Calculated properties

## hexagonal CsAs₄O₆I(10-10) slab (space group P6/mmm)
band alignment in G0W0 (on r²SCAN's bands) results
ionization energy (G0W0): 7.59 eV
G0W0 electron affinity: 3.11 eV

## wurtzite BeTe (space group P63mc), (10-10) surface
band alignment in G0W0 (on r²SCAN's bands) results
ionization energy (G0W0): 6.28 eV
one-shot GW electron affinity at the most stable facet: 2.86 eV

## defect chalcopyrite ZnAl₂Se₄(102) slab, atoms: as cut
band alignment in G0W0 (on r²SCAN's bands) results
ionization energy (G0W0): 6.93 eV
G0W0 electron affinity: 2.96 eV

## hexagonal GeSe(10-13) slab (space group P6₃mc)
band alignment in G0W0 (on r²SCAN's bands) results
ionization energy (G0W0): 6.26 eV
one-shot GW electron affinity at the most stable facet: 4.01 eV
experiment: GeSe (Pnma): electron affinity 4.27 eV (ionisation energy less the band gap); GeSe (orthorhombic layered, Pnma): ionisation energy 5.48 eV (XPS)